With DFT-PBE, we obtain for LiC (#71) (+2% biaxial strain in the (001) plane) (remark: without LO-TO splitting) a top zone-centre optical mode of 1869 cm-1. Experimentally, unstrained LiC (Immm) has a highest zone-centre phonon of 1872 cm⁻¹ (powder, Raman at room temperature).
Calculations on a two-dimensional (2D) nanosheet of Bi2SbAsSe3Te3 (+2% biaxial strain in its plane) with DFT-PBE (remark: doubtful) yield an ionization potential (IP) of 5.57 eV.
Calculations on MoTiTe4 (#123) (+0.75% biaxial strain in the (001) plane) with DFT-PBEsol yield a strain perpendicular to the (001) plane of -1.013 %.
Calculations on TiHfCN (#123) (+2.25% biaxial strain in the (001) plane, other dimensions held) with DFT (r2SCAN) yield a density of states within about 0.2 eV of the Fermi energy of 0.291 states/eV per atom, a mean Fermi speed of 6.824 10⁵ m/s, a total energy per atom referenced to zero strain of 22.95 meV atom⁻¹ and a direction-averaged in-plane stress σ_ip (positive for tension) of 14.36 GPa.
Calculations on ordered Hf0.5Ti0.5O2 (#109) (+2.25% biaxial strain in the (001) plane) with DFT (LDA) yield a direction-averaged hole mass m_h (harmonic mean) of 4.192 m₀, a total energy per atom referenced to zero strain of 13.49 meV atom⁻¹ and a direction-averaged in-plane stress σ_ip (positive for tension) of 8.349 GPa.
Calculations on Y2MnSbO7 (#74) with PBE+U yield a maximum local spin moment of 3.910 Bohr magnetons.
With DFT (r2SCAN), we obtain for ordered Hf0.5Zr0.25Ti0.25O2 (#3) a cell parameter a of 5.564 angstrom, a unit-cell parameter b of 5.570 angstrom, a c of 5.869 angstrom, a volumetric mass density of 6.462 g/cm³, a mean nearest-neighbour (NN) spacing of 2.006 angstrom and a lattice parameter β (conventional cell) of 118.2 degrees.
Calculations on CdCuO2 (P3m1) with DFT-PBE yield a ΔH_f of -0.62 eV atom⁻¹.